DFT results

| formula | space group | system | functional | remark | result | experiment |
|---|---|---|---|---|---|---|
| B2 MnPd | - | neutral missing Pd atom (VPd), supercell of 32 atoms | SCAN | - | density of states within about 0.4 eV of the Fermi energy 0.471 states/eV per atom; total spin magnetic moment of the cell 0.000 μ_B; largest single-site spin moment (m_max) 4.224 μ_B | - |
| orthorhombic AlZn | Pmma, orthorhombic | - | DFT-LDA | - | density of states within about 0.4 eV of the Fermi energy 0.361 states/eV per atom | - |
| PbSnSSe | R3m | (11-20) surface, 4.3 Å film | HSE06@PBE | - | calculated minimum direct energy gap 2.095 eV | - |
| hexagonal ScTe | P63/mmc, hexagonal | - | r2SCAN meta-GGA | - | density of states within about 0.4 eV of the Fermi energy 0.620 states/eV per atom | - |
| orthorhombic PtFeCo5Ni | Immm, orthorhombic | - | DFT (PBEsol) | - | cell volume per atom 11.2 Å3/atom | - |
| L10 FePd | - | - | DFT (PBE) | - | magnetic moment per atom 1.64 μB per atom | Fe0.5Pd0.5 (alloy, Fm-3m): saturation moment per atom = 1.604 μB |
| Pb2SnSe3 | P-3m1 | (11-20) surface, 8.5 Å film | DFT (PBEsol) | - | calculated minimum direct energy gap 0.859 eV | Pb2SnSe3 (alloy, Fm-3m): band gap = 0.1 eV (film, doped, 2 K, infrared Landau-level magneto-spectroscopy) |
| monoclinic Ag2Nb2N3F3 | C2, monoclinic | - | DFT (PBEsol) | - | crystal density 6.524 g/cm³; nearest-neighbor distance averaged over all atoms 2.031 Å; unit-cell parameter a 9.752 Å; b-axis length 5.531 Å; unit cell dimension c 5.855 Å; angle between the a and c axes of the conventional cell 126.2 degrees | - |
| monoclinic CaMgZn2Sn2Se8 | C2, monoclinic | - | PET-MAD-S 1.6 (machine-learned potential) | - | polycrystalline shear modulus in the Voigt-Reuss-Hill approximation 11.93 GPa; Hill Young's modulus E_H 31.34 GPa; highest phonon frequency at q = 0 for the cell used in the calculation 281.3 1/cm; ν_H 0.313; longitudinal acoustic velocity (polycrystalline average) 3.160 km s⁻¹; transverse acoustic velocity v_T in polycrystalline form 1.647 km s⁻¹ | - |
| tetragonal YLuNi2Sb2 | P-4m2, tetragonal | - | LDA (VWN) | doubtful: it includes the strain energy of another functional's geometry | formation energy referenced to the F-43m phases of LuNiSb and YNiSb 3.086 meV/atom | - |
| Ga2AsSb | R3m | Sn substituting for Sb (site 2 of 2), 1 in 8 | r2SCAN meta-GGA | - | unit-cell parameter a 4.160 Å; unit cell dimension c 41.19 Å; ⟨d_NN⟩ (dopant site, 4-fold coordination) 2.583 Å; lattice volume change on a per-atom basis -0.221 % | - |
| zincblende BP | - | (1 1 0) facet, film thickness 14.4 Å | DFT (PBE) | doubtful: it includes the strain energy of another functional's geometry | surface formation energy 2.02 J m⁻² | - |
| C54 TiSi2 | - | (0 0 1) facet, film thickness 6.4 Å | DFT (PBEsol) | - | work function Φ 3.87 eV | TiSi2 (Fddd): work function = 4 eV |
| monoclinic ZrO2 | P21/c | neutral O vacancy (4-fold site), 24-atom cell, Zr-rich | MACE-MPA-0 (machine-learned potential) | - | formation energy 0.79 eV | - |
| HfZrTiSe6 | - | Ta on the Ti site (TaTi) in a sheet, substituted fraction x = 1/4 | DFT (PBEsol) | - | unit-cell parameter a 6.304 Å; thickness t measured between outermost atomic centres 3.172 Å; ⟨d_NN⟩ (dopant site, 6-fold coordination) 2.585 Å; per-atom area change ΔA/A_0 -0.096 % | - |
| hexagonal ordered Pt2Ge1.5Si1.5 | P-6m2, hexagonal | neutral missing Ge atom (VGe) (6-fold site), 30-atom cell, μ_i = μ_i(pure element) | PW91 | doubtful: it includes the strain energy of another functional's geometry | formation energy 1.18 eV | - |
| monoclinic Al2Si2O7 | C2/c, monoclinic | (0 0 1) facet, film thickness 8.8 Å | DFT (PBEsol) | - | ionization potential (IP) 6.95 eV | - |
| cubic AuPdZn2 | Fm-3m, cubic | - | DFT (PBE) | - | unit-cell parameter a 6.249 Å; crystal density 11.82 g/cm³; nearest-neighbor distance averaged over all atoms 2.706 Å; minimum distance between any two atoms 2.706 Å | - |
| alpha-Ta2C | P-3m1, trigonal | (10-10) facet, film thickness 10.7 Å | DFT (PBEsol) | - | surface formation energy 3.94 J m⁻² | - |
| monoclinic H4FeMnO4 | P2/m, monoclinic | two-dimensional structure, layer count 2 | r2SCAN+rVV10 | not the ground state | EA 1.20 eV | - |
| tetragonal ordered In0.25Ga0.25Al0.5N | P-42m, tetragonal | neutral missing Ga atom (VGa), 32-atom cell, μ_i = μ_i(pure element) | DFT (PBE) | - | formation energy 6.64 eV | - |
| InGa2Al3P6 | Pm | Ge substituting for Ga (site 2 of 2), 1 in 4 | PET-OMAD-S (machine-learned potential) | - | substitutional energy 0.88 eV | - |
| α-TeO2 | - | N on the O site (NO), substituted fraction x = 1/16 | DFT (PBE) | - | total spin magnetic moment of the cell 1 μ_B; largest single-site spin moment (m_max) 0.353 μ_B | - |
| LiZnN | F-43m | (110) surface, 10.4 Å film | MS2 | - | EA 3.23 eV | - |
| HfZrTiN3 | Imm2 | - | DFT (PBEsol) | - | formation energy from the elements -1.88 eV atom⁻¹ | - |
| BaCa2Sb2 | P-3m1 | neutral Sb vacancy, 30-atom cell | r2SCAN+D3(BJ) | doubtful | calculated max. energy gap near E_F 0.734 eV | - |
| trigonal PtCuSn2 | P-3m1, trigonal | - | MACE-MPA-0 (machine-learned potential) | - | polycrystalline shear modulus in the Voigt-Reuss-Hill approximation 23.46 GPa; Hill Young's modulus E_H 64.32 GPa; elastic tensor component C11 105.3 GPa; elastic tensor component C12 74.93 GPa; elastic tensor component C13 55.75 GPa; elastic tensor component C33 170.7 GPa | - |
| CsRbPtCl6 | F-43m | - | DFT (PBE) | - | formation energy referenced to the Fm-3m phases of Cs2PtCl6 and Rb2PtCl6 2.428 meV/atom | - |
| rocksalt ZnTe | - | - | DFT (PBEsol) | - | density of states within about 0.4 eV of the Fermi energy 0.404 states/eV per atom | - |
| Rb2SbCl6 | - | slab model of the (111) surface, ~12 Å thick, outermost Rb replaced by Cs | WC | - | work function Φ 4.89 eV | - |
| trigonal TiSnSe4 | P-3m1, trigonal | neutral missing Ti atom (VTi), supercell of 24 atoms | rev-vdW-DF2 | - | density of states within about 0.4 eV of the Fermi energy 0.322 states/eV per atom | - |
| trigonal Sn2GeSeTe2 | P3m1, trigonal | (11-20) facet, film thickness 4.3 Å | DFT (PBE) | - | calculated minimum direct energy gap 1.022 eV | - |